Computed values

Calculations on Ge3Si3N8 (space group Pm) (ε = +1.5% along [100], all other strain components zero) with HSE06@PBE yield a calculated Eg of 4.69 eV.
With GFN1-xTB (tight binding), we obtain for a two-dimensional crystal of PtSSe a calculated Eg of 1.24 eV.
With PBEsol+D3, we obtain for Ga4Te2SeS (space group P3m1) a calculated Eg of 0.41 eV.
Experimentally, SnS2 (P-3m1) has a band gap of 2.2 eV (2H, indirect). With PBE+D3(BJ), we obtain for berndtite (tin disulfide) (space group P-3m1) a calculated Eg of 1.23 eV.
As measured, In0.5Al0.5P (zincblende random alloy, F-43m) has a smallest direct gap of 2.6 eV (film, low-temperature optical absorption). Calculations on the indium aluminum phosphide InAlP2 (space group P-4m2) with HSE06@PBE yield a calculated Eg of 2.31 eV.
In the lab, BN (P63/mmc) shows a band gap of 6.0 eV (hexagonal (α-BN), approximate). Calculations on h-BN (space group P63/mmc) (started as P63/mmc) with PBE0@PBE yield a calculated Eg of 5.49 eV.
Calculations on ZrSn4S8Se2 (space group P3m1) (+1% biaxial strain parallel to (0001)) with r2SCAN+rVV10 yield a calculated Eg of 0.96 eV.
Experiment gives ZnIn2S4 (P63mc) a band gap of 2.46 eV (powder, diffuse reflectance). With LDA, we obtain for ZnIn2S4 (space group P63mc) a calculated Eg of 0.19 eV.
With PBE, we obtain for a two-dimensional crystal of ZrSSe (biaxially strained in plane by +1%) a calculated Eg of 0.74 eV.
Calculations on ScGe2SbTe5 (space group P3m1) with PBE0 yield a calculated Eg of 1.28 eV.
Calculations on ScSbTe3 (space group R3m) with PBE+D3(BJ) yield a calculated Eg of 0.20 eV.
Calculations on a two-dimensional crystal of Hf4S5Se3 with HSE06 yield a calculated Eg of 1.54 eV.
In the lab, SnO2 (rutile, P42/mnm) shows a band gap of 3.8 eV (powder, UV-vis-NIR diffuse reflectance). With PBE, we obtain for tin dioxide (SnO2) (space group C2/m) a calculated Eg of 0.84 eV.
Calculations on AgAu3S2 (space group C2/m) with optB88-vdW yield a calculated Eg of 0.19 eV.
As measured, unstrained NaNbO3 (Pbcm) has a band gap of 3.26 eV. Calculations on sodium niobate (NaNbO3) (space group Pna21) (+3% biaxial strain parallel to (001)) with r²SCAN yield a calculated Eg of 3.00 eV.
Measurements on WO3 (phase not stated) find a band gap of 2.8 eV (orthorhombic). With GW (G0W0@PBE), we obtain for WO3 (space group Pm-3m) a calculated Eg of 0.89 eV.